Formula	Space group	Method	Remark	Result	experiment
ThMgSi	I4/mmm, tetragonal	DFT (r2SCAN)	-	energy relative to competing phases -30 meV atom⁻¹	-
RbNa2BO3	Pmmn	hybrid DFT (HSE06)	-	calculated smallest direct gap 4.53 eV	-
Tm2Mn2O7	Fd-3m	r2SCAN+U	-	bulk elastic modulus 217 GPa	-
CoV2O4	I41/amd	r2SCAN+U	-	G 68 GPa; Young's modulus 182 GPa	-
CsKBiAs	P212121	r2SCAN+rVV10	-	average volume per atom 39.5 Å³ per atom	-
Ta₃C₂N	P6₃/mmc, hexagonal	DFT-PBE	-	net magnetic moment μ 0.00 μB per atom	-
KVF3	P-1	DFT-PBE	-	net magnetic moment μ 0.00 μB per atom	-
ZnWN2	P63/mmc	DFT (r2SCAN)	-	ΔEf -0.41 eV per atom	-
Cu₂B₂S₃	C2/m, monoclinic	DFT-PBE	-	ΔEf -0.27 eV per atom	-
Rb₂NaGdCl₆	I4/m, tetragonal	DFT (r2SCAN)	-	average volume per atom 30.1 Å³ per atom	-
CuPt-ordered InGaP2	R3m	DFT (r2SCAN)	-	net magnetic moment μ 0.00 μB per atom	-
EuRe₂Si₂	I4/mmm, tetragonal	DFT (r2SCAN)	-	crystal density 10.95 g/cm^3; energy relative to competing phases 72 meV atom⁻¹; cohesive energy (E_coh) 5.70 eV per atom; electronic DOS g(EF) 0.78 per eV per atom	-
Sr₅Cr₄O₉	Amm2, orthorhombic	r2SCAN+U	-	calculated smallest direct gap 1.53 eV	-
LiEuAlF6	P21/c	r2SCAN+U, with Eu²⁺ and U = 5 eV	-	r2SCAN+U energy of the lowest unoccupied 4f state 15.0 eV; r2SCAN+U energy of the highest occupied 4f state 4.2 eV	-
NaPt₂Se₃	R3̄m, rhombohedral	DFT (r2SCAN)	-	crystal density 7.78 g/cm^3; energy relative to competing phases 10 meV atom⁻¹; cohesive energy (E_coh) 4.01 eV per atom	-
Y₂NH₃	P3̄m1, trigonal	r2SCANh	-	calculated energy band gap 0.50 eV	-
SrPtAl2As	I4mm	DFT (r2SCAN)	-	crystal density 6.66 g/cm^3; energy relative to competing phases 161 meV atom⁻¹; cohesive energy (E_coh) 4.49 eV per atom; electronic DOS g(EF) 0.28 per eV per atom	-
ruthenium tetraphosphide	P1̄, triclinic	hybrid DFT (HSE06)	-	calculated energy band gap 1.63 eV	RuP4 (r, CdP4 type, P21/c): band gap = 0.38 eV (powder, 300 to 500 K, thermal gap, twice the resistivity activation energy, resistivity vs temperature)
potassium tetrafluorocuprate(II)	I4/mmm, tetragonal	DFT (r2SCAN)	the magnetic order is undecided	highest magnetic moment on any atom 0.77 μB; μ0M 0.11 T; absolute value of the spin polarization at EF 100 %; energy of the lowest non-ferromagnetic order relative to the ferromagnetic state 0.0 meV per magnetic atom	-
VWOs	P3̄m1, trigonal	DFT (r2SCAN)	-	average volume per atom 14.4 Å³ per atom	-
KFeTeO6	P312	r2SCAN+rVV10	-	ΔEf -1.38 eV per atom	-
As2O3	P2/c	r2SCAN+D4	-	calculated smallest direct gap 0.63 eV	As2O3 (monoclinic, P21/c): band gap = 4.0 eV
chalcopyrite BeGeAs₂	-	r2SCAN+rVV10	-	net magnetic moment μ 0.00 μB per atom	-
YMn₂Si₂	I4/mmm, tetragonal	DFT (r2SCAN)	-	highest magnetic moment on any atom 2.37 μB; μ0M 0.00 T; absolute value of the spin polarization at EF 0.0 %; energy of the lowest non-ferromagnetic order relative to the ferromagnetic state -28 meV per magnetic atom	ordered moment = 2.4 μB (for Mn, 80 K, neutron powder diffraction)